Computed values

Task: estimate the DFT-HSE06 result for Te substituting for P (4-fold site) in CsCd4P3 (P4/mmm) (1 in 12).
Answer: calculated largest eigenvalue gap in the neighborhood of the Fermi level 0.730 eV and calculated HOMO-LUMO gap 0.000 eV

Task: estimate the r2SCAN+rVV10 result for monoclinic AgMnO2 (100) (C2/m, No. 12) (10.7 Å thin film) (remark: not the ground state).
Answer: electron affinity χ 4.3 eV

Q: What does MS0 give for a neutral Pt vacancy in tetragonal RuPtNi2Al4 (P4mm, No. 99) (supercell size: 32 atoms)?
A: The DOS within ~0.4 eV of EF is 0.375 states/eV per atom.

Task: estimate the DFT-PBEsol result for Zn substituting for Hg in rhombohedral CdHgS2 (R3m, No. 160) (1 out of 7).
Answer: ΔE_sub -1.2 eV

Task: estimate the DFT-PBEsol result for monoclinic Ti2Nb3N5 (001) (C2/m, No. 12) (9.7 Å thin film).
Answer: DOS within ~0.2 eV of EF 0.386 states/eV per atom

Task: estimate the HSEsol+SOC result for monoclinic PbSn5Se6 (010) (C2/m, No. 12) (12.7 Å thin film).
Answer: calculated VBM–CBM gap 0.9 eV

Q: What does TASK give for an isolated sheet of orthorhombic MoSeTe (Imm2, No. 44) (1 ML)?
A: The ionisation energy is 5.0 eV.

Task: estimate the DFT-PBEsol result for orthorhombic Si4C3Ge (Amm2, No. 38).
Answer: DOS within ~0.4 eV of EF 0.114 states/eV per atom

Q: What does OFR2 give for Ga substituting for Si in trigonal Sc3Zn4Si2 (P31m, No. 157) (1 out of 6)?
A: The DOS within ~0.4 eV of EF is 0.324 states/eV per atom.

Q: What does DFT-HSE06 give for Sb substituting for Fe in R-phase bismuth iron oxide (1 out of 8) (remark: doubtful: it includes the strain energy of another functional's geometry)?
A: The ΔE_sub is 2.2 eV.

Task: estimate the DFT (LDA) result for orthorhombic Ta3NbP4 (100) (Imm2, No. 44) (8.2 Å thin film).
Answer: DOS within ~0.2 eV of EF 0.502 states/eV per atom

Task: estimate the DFT-r2SCAN result for Si substituting for Ga in Sc4Pt3Ga (R-3m) (1 in 4).
Answer: lattice constant a 4.658 angstrom, lattice parameter c 22.94 angstrom, average bond length at the dopant site (14 nearest neighbors) 3.026 angstrom and relative change in volume per atom -0.254 %

Task: estimate the DFT-r2SCAN result for rhombohedral Al2AsSb (R-3m, No. 166).
Answer: lowest Γ-point phonon frequency excluding acoustic modes (imaginary reported as negative) 94.16 cm⁻¹

Q: What does DFT-r2SCAN give for a neutral Te vacancy (site 1 of 6) in monoclinic SnGe2Te3 (Cm, No. 8) (supercell size: 36 atoms)?
A: The average outward relaxation of the first-neighbor shell around the defect is -0.642 angstrom and the largest displacement of a host atom is 3.566 angstrom.

Task: estimate the DFT-HSE06 result for orthorhombic BaIr2In5 (100) (Immm, No. 71) (6.5 Å thin film).
Answer: electron work function 3.7 eV

Task: estimate the DFT-PBEsol result for trigonal RuIrPd (11-20) (P3m1, No. 156) (6.8 Å thin film).
Answer: electron work function 4.8 eV

Q: What does DFT (LDA) give for a film, in (100) orientation, of ZrCoPt2 (~8 Å thick ({110} of the parent tetragonal lattice), outermost Co replaced by Ir) (remark: doubtful)?
A: The electron work function is 4.2 eV.

Q: What does DFT-r2SCAN give for monoclinic In2Al3P3As2 (010) (Cm, No. 8) (6.1 Å thin film)?
A: The surface energy σ is 0.9 J m⁻².

Q: What does DFT-PBEsol give for Mo substituting for Mn (8-fold site) in trigonal MnFe5Ge3 (P-31m, No. 162) (1 out of 4)?
A: The DOS within ~0.4 eV of EF is 0.896 states/eV per atom, the near-EF spin polarization is 4.37 %, the total magnetic moment per cell is 26.84 Bohr magnetons and the maximum local spin moment is 2.623 Bohr magnetons.

Task: estimate the DFT-r2SCAN result for tetragonal TiTa8 (100) (I4/mmm, No. 139) (19.6 Å thin film).
Answer: surface energy σ 2.7 J m⁻²

Q: What does DFT-PBEsol give for monoclinic CdZn3S2Se2 (010) (Cm, No. 8) (9.9 Å thin film)?
A: The surface energy σ is 0.4 J m⁻².

Task: estimate the DFT-r2SCAN result for chalcopyrite ZnGeAs2 (I-42d).
Answer: K0 71 GPa

Q: What does DFT-r2SCAN give for Y substituting for Sr (15-fold site) in Sr3Cu4Al2 (C2/m) (1 in 9)?
A: The DOS within ~0.4 eV of EF is 0.473 states/eV per atom.

Task: estimate the r2SCAN+SOC result for tetragonal LaPtAlSi2 (I4mm, No. 107).
Answer: DOS within ~0.2 eV of EF 0.321 states/eV per atom

Q: What does HISS give for C substituting for O (3-fold site) in orthorhombic CaZrO3 (Pnma) (1 in 24)?
A: The calculated largest eigenvalue gap in the neighborhood of the Fermi level is 2.664 eV, the calculated HOMO-LUMO gap is 2.664 eV, the total magnetic moment per cell is 2 Bohr magnetons and the maximum local spin moment is 1.210 Bohr magnetons.

Task: estimate the DFT-HSE06 result for a neutral Cu vacancy (site 2 of 5) in monoclinic NiCu7 (P2/m, No. 10) (supercell size: 32 atoms).
Answer: DOS within ~0.4 eV of EF 0.279 states/eV per atom

Task: estimate the DFT-r2SCAN result for S substituting for N in cubic Ti3TaN (Pm-3m, No. 221) (1 out of 8).
Answer: lattice constant a 4.201 angstrom, average bond length at the dopant site (6 nearest neighbors) 2.247 angstrom and relative change in volume per atom 2.769 %

Q: What does PET-OMat-S (machine-learned potential) give for monoclinic TiSn2S2Te3Se (Cm, No. 8) (remark: doubtful: it includes the strain energy of another functional's geometry)?
A: The ΔEf is -0.4 eV atom⁻¹.

Q: What does DFT-r2SCAN give for t-hafnium(IV) oxide?
A: The V/N is 11 Å³/atom.
As measured, HfO2 (P21/c) has a volume of 11.53 Å³/atom (diffraction).

Q: What does r2SCAN+D3(BJ) give for 1T-Ta2CS2 (P-3m1)?
A: The V/N is 16 Å³/atom.

Task: estimate the DFT-r2SCAN result for a neutral Nb vacancy in tetragonal KBa3Nb4O12 (P4/mmm, No. 123) (40-atom host supercell, chemical potentials taken from the elemental phases) (remark: doubtful).
Answer: E_form 3.5 eV

Q: What does PET-OMat-S (machine-learned potential) give for orthorhombic Ti3PdPt2Ge2Si (Amm2, No. 38)?
A: The ΔEf is -0.8 eV atom⁻¹.